When RbNaMg2H6 (Fm-3m, #225) is calculated with r2SCAN meta-GGA, the formation energy is -0.30 eV/atom. When K2NiF4-type C2S is calculated with HSE06 hybrid DFT, the calculated least direct gap is 6.94 eV. When Al2O3: α-Al2O3 with 1 C, 1 N and 1 O added, and 2 Al removed, in charge state −1, structure 6a9777 is calculated with r2SCAN meta-GGA, the energy from the start is -0.26 eV. When B1 potassium bromide is calculated with r²SCAN+U ΔSCF estimate, the estimated depth of Eu²⁺'s 5d level below the conduction band is 0.85 eV. When LaMg3 (Fm-3m) is calculated with r²SCAN+rVV10, the density is 3.36 g/cm³, the energy above competing phases is -25 meV/atom, the cohesive energy is 2.57 eV/atom and the states at Fermi level is 0.47 per eV per atom. When the (100) face of La4In3Te (Pm-3m, #221) is calculated with r2SCAN meta-GGA, the surface energy is 0.57 J/m2. When the (111) face of LiIrAl2 (Fm-3m, #225) is calculated with DFT (PBE), the work function is 3.47 eV. When a 10 µm, 3.5 × 10¹⁵ cm⁻³ doped 4H-BP epilayer is calculated with VASP (mBJ), the breakdown voltage is 862 V, the field at which electrons ionise 10⁴ times per cm is 1.34 MV/cm and the electrons' drift velocity at breakdown is 0.863 10⁷ cm/s. When SrCa3CdF10 (Cm, #8) is calculated with r²SCAN+rVV10, the magnetic moment is 0.00 μB/atom. We ran DFT (PBE) on BaCaPt (I4/mmm) and found that its magnetic moment is 0.00 μB/atom. When fluorite-type lead(IV) oxide is calculated with r²SCAN+rVV10, the volume is 12.4 Å³/atom. As measured, PbO2 (P42/mnm) has a volume of 13.88 Å³/atom (diffraction). We ran r2SCAN meta-GGA on Ca2MnIrSi2 (P21/m, #11) and found that its largest atomic moment is 3.80 μB, its magnetisation is 0.00 T, its size of the spin polarisation at Fermi level is 0.0 % and its lead of parallel spins over the best other order is -94 meV per magnetic atom. We ran DFT (PBEsol) on Nb3NiSi3 (Immm) and found that its volume is 14.8 Å³/atom. We ran r2SCAN meta-GGA on Sr7Ni5Ga2O20 (C2, #5) and found that its volume is 12.1 Å³/atom. When lithium hexahydridoplatinate(IV) (Li2PtH6) (Fm-3m, #225) is calculated with r2SCAN meta-GGA, the formation energy is -0.42 eV/atom. When FeAsO4 (P-1) is calculated with r²SCAN+U, the formation energy is -1.54 eV/atom. As measured, FeAsO4 (P21/c) has a formation enthalpy of -899 kJ/mol, or -1.553 eV/atom (298.15 K, calorimetry). We ran r2SCAN meta-GGA on barium pyroarsenate (Ba2As2O7) (Pnma, #62) and found that its hole self-trapping energy is 0.84 eV and its depth of the self-trapped hole's level is 2.29 eV. When Ba3Si4 (Immm, #71) is calculated with DFT (PBE), the magnetic moment is 0.00 μB/atom. When LiGe2N3 (Cmc21) is calculated with HSE06 hybrid DFT, the calculated least direct gap is 4.38 eV. When it is measured, the band gap is 4.16 eV. We ran HSE (33% exact exchange) defect energies in mass action on GaSb doped to 10^19.52 cm⁻³ with zinc and grown at 550 °C with the anion chemical potential a fraction 0.5 of the way from the anion-poor to the anion-rich limit and found that its log10 of the holes per cm³ is 19.52, its log10 of the compensating charge per cm³ is 13.19, its log10 of the solubility per cm³ is 20.40 and its supersaturation is -0.424 eV. We ran r²SCAN+rVV10 on the (0001) face of 4H-tin(IV) sulfide (P63mc, #186) and found that its surface energy is 0.13 J/m2. When potassium fluoroborate (KBF4) (I41/a, #88) is calculated with r²SCAN+U ΔSCF, scaled to measurement, the estimated energy of Eu²⁺'s lowest 4f-5d absorption is 3.66 eV. When zinc(II) oxide (ZnO) (F-43m, #216) is calculated with r2SCAN meta-GGA, the formation energy is -1.62 eV/atom. As measured, ZnO (wurtzite, P63mc) has a formation enthalpy of -350 kJ/mol (300 K). We ran our DFT code (LDA) on Ge in +4% strained Si(001) in the presence of As (Δμ = −0.08 eV) and found that its surface energy is 0.635 J/m², its clearing potential is -0.849 eV, its mean surface stress is 1.96 N/m, its distance to a phase boundary is 0.66 eV and its segregation energy is -0.0365 eV.